{"compound": "monoclinic AlSc2YN4", "space_group": "P2/m, #10", "system": "neutral antisite yttrium on the scandium sublattice (Y_Sc) (site 1 of 2), supercell size: 32 atoms", "method": "DFT-PBEsol", "remark": "doubtful: the cell's symmetry or starting geometry may have kept it from a lower structure", "mean outward relaxation of the nearest neighbours around the defect [Å]": 0.065, "largest displacement of a host atom [Å]": 0.122}
{"compound": "orthorhombic ordered Ga0.5Al0.5As", "space_group": "C222, #21", "method": "DFT (LDA)", "calculated largest gap near EF [eV]": 0.730, "calculated occupied-unoccupied gap [eV]": 0.730}
{"compound": "trigonal Ti2ZrN3", "space_group": "P-3m1, #164", "system": "neutral zirconium vacancy (V_Zr), supercell size: 24 atoms", "method": "DFT-PBE", "mean outward relaxation of the nearest neighbours around the defect [Å]": 0.048, "largest displacement of a host atom [Å]": 0.095}
{"compound": "GeSb2SeTe3", "system": "tin atom occupying an antimony lattice site (Sn_Sb) (next to 6 Te) in a sheet, Sn doping level: 25%", "method": "PBE+D2", "calculated largest gap near EF [eV]": 0.407, "calculated occupied-unoccupied gap [eV]": 0.000}
{"compound": "rhombohedral InLiO2", "space_group": "R-3m, #166", "system": "nitrogen atom occupying an oxygen lattice site (N_O), substitution level 1/14", "method": "DFT-PBE", "total spin moment ms of the cell [μB]": 1, "largest on-site spin moment [μB]": 0.620}
{"compound": "rhombohedral WS2", "system": "two-dimensional crystal, 1 ML", "method": "DFT (LDA)", "calculated bandgap energy [eV]": 1.8, "lab value": "WS2 (R3m): optical gap 2.02 eV (film, 1 layer, photoluminescence band centre)"}
{"compound": "α-quartz SiO2", "space_group": "P3221", "system": "(0001) surface, 7.4 Å film", "method": "DFT-PBE", "ionization potential [eV]": 8.4, "lab value": "SiO2 (amorphous): ionisation energy 9.4 eV"}
{"compound": "rock-salt CaSe", "space_group": "Fm-3m", "system": "(001) surface, 5.9 Å film", "method": "DFT-PBEsol", "ionization potential [eV]": 4.9}
{"compound": "monoclinic CoCl2", "space_group": "C2/m, #12", "system": "neutral cobalt vacancy (V_Co), supercell size: 36 atoms", "method": "rVV10", "total spin moment ms of the cell [μB]": 4.929, "largest on-site spin moment [μB]": 2.507}
{"compound": "In3Al2AsSb4", "space_group": "Cm", "system": "Pb substituting for In (site 2 of 3), 1 in 9", "method": "PBEsol+D3", "remark": "doubtful: it includes the strain energy of another functional's geometry", "ΔE_sub [eV]": 0.8}
{"compound": "Mg5In", "space_group": "P-62m", "system": "Sn substituting for In, 1 in 6", "method": "LAK", "remark": "doubtful", "density of states within about 0.4 eV of the Fermi energy [states/eV per atom]": 0.371}
{"compound": "orthorhombic NbZrHfN3 (0 1 0)", "space_group": "Imm2, #44", "system": "6.8 Å thick layer", "method": "DFT-PBEsol", "density of states within about 0.2 eV of the Fermi energy [states/eV per atom]": 0.312}